Experiment gives ScAlO3 (Pnma) a volume of 9.30 Å³/atom (293 K, diffraction). At the SevenNet-l3i5 (machine-learned potential) level, rhombohedral ScAlO₃ in #155 shows a V/N of 10 Å3/atom. At the PET-OMat-S (machine-learned potential) level, Co2Pd2SiGe in P3m1 (-1.5% uniaxial strain along [0001]) (remark: doubtful: it relaxed to a cell whose proportions differ from the given one's by over 8%) shows a V/N of 14 Å3/atom. Experimentally, PbTiO3 (P4mm) has a volume of 12.63 Å³/atom (diffraction). According to PBEsol+U, cubic PbTiO₃ in #221 has a V/N of 12 Å3/atom. According to PBE, hexagonal ZnBC in #187 (remark: doubtful) has a V/N of 10 Å3/atom. According to PBE+D3(BJ), W3NbS7Se in P3m1 has a V/N of 18 Å3/atom. At the PBEsol level, rhombohedral ZnBi₂TiO₆ in #146 shows a V/N of 13 Å3/atom. According to PBEsol, rhombohedral La₃Rh₂ in #148 has a V/N of 25 Å3/atom. According to r2SCAN, trigonal Al₈P₂As₃Sb₃ in #156 (+1.2% uniaxial strain along [0001]) has a V/N of 25 Å3/atom. According to MACE-MPA-0 (machine-learned potential), GeSi3O8 in P321 has a V/N of 17 Å3/atom. According to PBEsol, HfZr2NbO8 in P-4m2 has a V/N of 11 Å3/atom. At the AM05 level, tetragonal Zr₂GeSiO₈ in #82 shows a V/N of 10 Å3/atom. At the PBE level, hexagonal Sc₂CuGeN₄ in #187 shows a V/N of 13 Å3/atom. At the PBEsol level, Co2Ni2BiAs3 in Pmm2 (at 20 GPa) shows a V/N of 13 Å3/atom. At the PBE level, orthorhombic SiGe in #51 shows a V/N of 22 Å3/atom. Experimentally, ZrOs2 (P63/mmc) has a volume of 16.57 Å³/atom (diffraction). At the PBEsol level, hexagonal ZrOs₂ in #194 shows a V/N of 16 Å3/atom. According to PBEsol, rhombohedral MgZnSe₂ in #160 (+1% uniaxial strain along [11-20]) has a V/N of 24 Å3/atom.